First-principles data

TASK run on Mg2Hg3SSe4 (Cm) finished: median of the energy distribution of optical transitions = 4.895 eV
r²SCAN run on Mg6AuZn (I4/mmm) finished: E_f = -0.18 eV atom⁻¹
PBEsol+DMFT run on Mg2RuGa (P63/mmc), (10-10) surface plane, slab thickness = 3.7 Å finished: largest screened d-shell local moment in the paramagnetic phase = 0.069 Bohr magnetons, largest unscreened (instantaneous) d-shell local moment = 1.312 Bohr magnetons, m*/m_band = 1.107
GGA-PBEsol run on ThIrSi3 (I4mm), biaxially strained by -2% in the ordered crystal's own (001) plane finished: a = 4.152 Å, c lattice constant = 9.839 Å
GGA-PBEsol run on RhCo2 (P4/nmm) finished: V/N = 11.6 Å3/atom
r²SCAN run on Pt2ZnSi2 (C2/m) finished: density of states within about 0.4 eV of the Fermi energy = 0.252 states/eV per atom
HSE12s run on Ca2MgIn6 (P-3m1), (11-20) surface plane, slab thickness = 9.6 Å (remark: doubtful: it includes the strain energy of another functional's geometry) finished: γ_surf = 0.65 J/m2
PET-OMAD-S+D3(BJ) (machine-learned potential) run on GaAlAs2 (Pm), neutral vacant As site (Va_As) (site 6 of 6), vs. pure elements, 48 atoms/cell finished: formation energy E_f = 3.14 eV
TASK run on Bi2OS2 (Cmc21) finished: median of the energy distribution of optical transitions = 4.868 eV
r²SCAN run on W4Ta3Mo9 (Pm-3m) finished: crystal density = 13.80 g cm⁻³, average nearest-neighbor distance ⟨dNN⟩ = 2.748 Å, a = 6.364 Å, mean interatomic distance between molybdenum and its 8 nearest neighbouring atoms = 2.754 Å, mean interatomic distance between tantalum and its 8 nearest neighbouring atoms = 2.761 Å
OFR2 run on TaRuCu2 (I4/mmm), substitutional Mo impurity at the Ru site (Mo_Ru), 1 in every 9 substituted (remark: doubtful: it includes the strain energy of another functional's geometry) finished: substitutional energy = 1.21 eV
MS0 run on FePd9Ag2 (P4/mmm) finished: density of states within about 0.4 eV of the Fermi energy = 0.800 states/eV per atom, degree of spin polarisation around EF = -23.40 %, largest local spin magnetic moment μ_spin = 3.493 Bohr magnetons
GGA-PBEsol run on Zn2STe (R3m), As substituting for S (site 1 of 2), 1 in 8 finished: calculated widest DOS gap near the Fermi level EF = 0.518 eV, calculated E_gap (HOMO-LUMO) = 0.000 eV; vs experiment: undoped ZnS0.5Te0.5 (alloy): band gap = 2.36 eV
LDA+U run on ZnO2 (Pa-3), substitutional Mg impurity at the Zn site (Mg_Zn), 1 in every 16 substituted finished: calculated widest DOS gap near the Fermi level EF = 2.694 eV, calculated E_gap (HOMO-LUMO) = 2.694 eV; vs experiment: ZnO2 (Pa-3): band gap = 4.5 eV (nanostructure, optical measurement)
GGA-PBEsol run on orthorhombic perovskite ScAlO3, substitutional Sn impurity at the Sc site (Sn_Sc), 1 in every 8 substituted finished: substitutional energy = 6.75 eV
r²SCAN run on La6P5S (C2/m), (010) surface plane, slab thickness = 18.9 Å finished: γ_surf = 1.41 J/m2
SOGGA run on CuFeSb (R3m), (11-20) surface plane, slab thickness = 8.1 Å finished: E_vac − EF = 4.43 eV
OFR2 run on Ta2GaC MAX phase (P63/mmc), substitutional Ag impurity at the Ta site (Ag_Ta), 1 in every 16 substituted (remark: doubtful: it includes the strain energy of another functional's geometry) finished: substitutional energy = 2.98 eV
rMS-RPBEl run on Ba2AuGa3Ge4 (P-4m2), neutral Ga vacancy (5-fold site), 30-atom cell, from the pure elements (remark: doubtful: it includes the strain energy of another functional's geometry) finished: formation energy E_f = 1.08 eV
r²SCAN run on TiAu2 (I4/mmm), substitutional Pt impurity at the Ti site (Pt_Ti), 1 in every 9 substituted finished: substitutional energy = 2.04 eV
DD-r2SCANH run on ZrF4 (I41/amd), substitutional Ta impurity at the Zr site (Ta_Zr), 1 in every 8 substituted finished: calculated widest DOS gap near the Fermi level EF = 5.861 eV, calculated E_gap (HOMO-LUMO) = 5.017 eV, net magnetic moment of the simulation cell (spin only) = 1 Bohr magnetons, largest local spin magnetic moment μ_spin = 0.593 Bohr magnetons
GGA-PBEsol run on Au5Ag4Al (P4/mmm) (remark: without LO-TO splitting) finished: highest optical phonon frequency at Γ = 277 cm^-1
r2SCAN+SOC run on Ta2Mo (C2/m), (100) surface plane, slab thickness = 12.0 Å (remark: doubtful) finished: density of states within about 0.2 eV of the Fermi energy = 1.097 states/eV per atom
HISS run on Ba2CrO3F (P4/nmm), (100) surface plane, slab thickness = 7.9 Å finished: magnetization M = 0.43 μ_B/atom
GGA-PBEsol run on AuAg4Al (Cmmm), neutral Ag vacancy (site 1 of 2), 36-atom cell, from the pure elements finished: formation energy E_f = 0.83 eV
MACE-MPA-0 (machine-learned potential) run on Hg2Zn2STe3 (Cm), neutral Zn vacancy (next to 4 Te), 32-atom cell, from the pure elements finished: formation energy E_f = 1.64 eV
LDA run on CoAsO4 (C2/m), two-dimensional structure, number of layers: 2 finished: electron affinity χ = 6.37 eV
SevenNet-l3i5 (machine-learned potential) run on Al2Si2O7 (P21/c), neutral O vacancy (site 3 of 4), 44-atom cell, from the pure elements finished: formation energy E_f = 5.38 eV
r²SCAN run on Ni2AgSn4 (R-3m), (0001) surface plane, slab thickness = 8.8 Å finished: E_vac − EF = 4.26 eV
r2SCAN+D3(BJ) run on Hf4TaSe10 (C2/m), neutral interstitial Cu (Cu_i), vs. pure elements, 30 atoms/cell (remark: doubtful: the cells may differ in a second way, such as a distortion that only some of them made, so their differences needn't come from the stated change) finished: formation energy E_f = 0.45 eV
r2SCAN+D3(BJ)-ATM run on Cs2VF4 (I4/mmm), (100) surface plane, slab thickness = 4.2 Å (remark: not the ground state) finished: magnetization M = 0.43 μ_B/atom
MS0 run on TlAgMnSnBr6 (R3) finished: E_f = -0.79 eV atom⁻¹